## Cd2SeTe (R3m), neutral cadmium-site vacancy (next to 1 Se and 3 Te), 28-atom cell
AM05 results
remark: doubtful: the moment doesn't fit the electron count, so bands are partly filled on this k-mesh
net spin magnetic moment per cell: 0.571 Bohr magnetons
largest atomic spin magnetic moment: 0.075 Bohr magnetons

## Ba2LaRuO6 (R-3)
optB86b-vdW results
largest atomic spin magnetic moment: 1.950 Bohr magnetons
observed: Ba2LaRuO6 (P-1): ordered moment 1.96 μB (powder, for Ru, neutron diffraction)